## cubic NiPd7 [Fm-3m]
r²SCAN results
incompressibility: 185 GPa

## orthorhombic CuMn2OTi3 [Imm2]
r²SCAN results
incompressibility: 132 GPa

## FePd6Au [Fm-3m]
r²SCAN results
incompressibility: 183 GPa

## Sc3AlO6 [R-3]
r²SCAN results
incompressibility: 194 GPa

## tetragonal Mn2N [I4_1/amd]
r²SCAN results
incompressibility: 93 GPa

## monoclinic H2MnN6V11 [Pm]
r²SCAN results
incompressibility: 259 GPa

## tetragonal Fe6Mn2Zr [I4_1/amd]
r²SCAN results
incompressibility: 84 GPa

## tetragonal Co4Eu2GeP3 [P4mm]
r²SCAN results
incompressibility: 83 GPa

## orthorhombic Al2N2O3ScY [Cmcm]
r²SCAN results
incompressibility: 211 GPa

## Hf3Ta3Bi2 [R32]
r²SCAN results
incompressibility: 129 GPa

## rock-salt CrN [Fm-3m]
r²SCAN results
incompressibility: 268 GPa
measured: bulk modulus 257 GPa (powder, 300 K, synchrotron X-ray diffraction in a large-volume press)

## Fe3H [I4/mmm]
r²SCAN results
incompressibility: 173 GPa

## rhombohedral Hf2W3Zn [R-3m]
r²SCAN results
incompressibility: 197 GPa

## triclinic CsGeH3K4N2O3 [P1]
r²SCAN results
incompressibility: 31 GPa

## tetragonal B4TaV4 [I4/mmm]
r²SCAN results
incompressibility: 250 GPa

## ScNiSb [F-43m]
r²SCAN results
incompressibility: 86 GPa

## orthorhombic Pd3V2 [Immm]
r²SCAN results
incompressibility: 164 GPa

## cubic Fe4ScZr [F-43m]
r²SCAN results
incompressibility: 131 GPa

## tetragonal CRuTi3 [P4/mmm]
r²SCAN results
incompressibility: 206 GPa

## tetragonal BCu2GaS4 [I-42m]
r2SCAN+rVV10 results
incompressibility: 106 GPa

## HgGeSb2 [I-42d]
r²SCAN results
incompressibility: 47 GPa

## tetragonal BPS4 [I-4]
r²SCAN results
incompressibility: 42 GPa

## MgOs2Zn5 [Amm2]
r²SCAN results
incompressibility: 145 GPa

## cubic AsB4P3 [P-43m]
r2SCAN+rVV10 results
incompressibility: 164 GPa